First-principles data

Task: estimate the r2SCAN+rVV10 result for AgUVO6 (P21/c, #14).
Answer: volume 13.8 Å³ per atom
Experimentally, it has a volume of 14.01 Å³/atom (diffraction).

Task: estimate the r2SCAN+U result for Ba5Co5O13F (Cc, #9).
Answer: largest atomic moment 2.87 μB, magnetisation 0.00 T and lead of parallel spins over the best other order -169 meV per magnetic atom
In the lab, Ba5Co5O13F (10H, P63/mmc) shows an ordered moment of 0.24 μB (for Co, central octahedral Co3+ site of triplet, approximate).

Q: What does RPBE give for a (013)-oriented surface of MnPd4In (P21/m, #11)?
A: The adsorption energy of O by RPBE is 0.10 eV, the adsorption energy of CO by RPBE is -1.23 eV and the adsorption energy of O less that of CO by RPBE is 1.33 eV.

Task: estimate the DFT (r2SCAN) result for a (201)-oriented surface of HfNiCu2 (Pmmn, #59) (nonmagnetic calculation).
Answer: surface energy 1.83 J/m²